Calculated properties

r²SCAN gives Ga2TiV5 in R3m a formation energy of -0.3 eV/atom.

r²SCAN gives Ga2Ge7 in P-3m1 a formation energy of 0.0 eV/atom.

r²SCAN+U predicts that NiO5Si2 in C2/c has a formation energy of -2.5 eV/atom.

r²SCAN predicts that B2CaO6Te in P1 has a formation energy of -2.3 eV/atom.

r²SCAN predicts that Ga3O4 in R-3m has a formation energy of -1.8 eV/atom.

r²SCAN gives Ag2HfIrO5 in Pm a formation energy of -1.6 eV/atom.

rev-vdW-DF2 gives ClF in P2_1/c a formation energy of -0.5 eV/atom.

r²SCAN predicts that AlBNa2O4 in P2_1/c has a formation energy of -2.6 eV/atom.

r²SCAN predicts that Co2HMnO6 in Pnma has a formation energy of -1.4 eV/atom.

r²SCAN gives CrY in Pbcm a formation energy of 0.1 eV/atom.

r²SCAN+rVV10 gives NpPd2Sb in P63/mmc a formation energy of -0.7 eV/atom.

r²SCAN gives Bi2RuO5 in P21/c a formation energy of -1.2 eV/atom.

r²SCAN predicts that CaFe3LaO7 in P2_1 has a formation energy of -2.4 eV/atom.

r²SCAN gives Be2InSi2N5 in Pc a formation energy of -1.1 eV/atom.

r²SCAN predicts that Sr4Y2(Se2)(P2Se6)Se4 in P21 has a formation energy of -1.6 eV/atom.

r²SCAN+rVV10 gives CN4Ti2 in P3 a formation energy of -1.1 eV/atom.

r²SCAN+rVV10 gives Fe3PS6 in Cm a formation energy of -0.4 eV/atom.

rev-vdW-DF2 gives BrF5Nb2O2 in P-1 a formation energy of -2.8 eV/atom.

r²SCAN predicts that ordered Hf0.5Ti0.5Mn2 in F-43m (no spin) has a formation energy of 0.1 eV/atom.

r²SCAN+rVV10 predicts that Ga2Se in I4_1/amd has a formation energy of -0.3 eV/atom.

HSE predicts that kyanite (Al2SiO5) in P-1 has a formation energy of -3.1 eV/atom. Measurements on it find a formation enthalpy of -2594 kJ/mol (298 K, NIST-JANAF thermochemical tables).

r²SCAN+rVV10 gives Sn3Se5 in P21/m a formation energy of -0.4 eV/atom.

r²SCAN+rVV10 gives CmSeI in Pmmn a formation energy of -1.8 eV/atom.

r²SCAN predicts that ZrTi2Ni3As in Pmm2 has a formation energy of -0.6 eV/atom.

r²SCAN predicts that Be5Fe5GaSi4 in I4 has a formation energy of -0.1 eV/atom.

r²SCAN+rVV10 predicts that Bi2GaSnTe6 in Cm has a formation energy of -0.2 eV/atom.

r²SCAN gives Re2Ru3Os3Ir4 in Amm2 a formation energy of -0.1 eV/atom.

r²SCAN gives HfCuAg2 in P4mm a formation energy of -0.1 eV/atom.

r²SCAN predicts that N5WY3 in Pnma has a formation energy of -1.5 eV/atom.

r²SCAN gives GePdRh in Pnma (no spin) a formation energy of -0.5 eV/atom.

r²SCAN+rVV10 predicts that CuGaMoO5 in Pca21 has a formation energy of -1.8 eV/atom.

r²SCAN+U gives CrF6W in P2_1/m a formation energy of -2.8 eV/atom.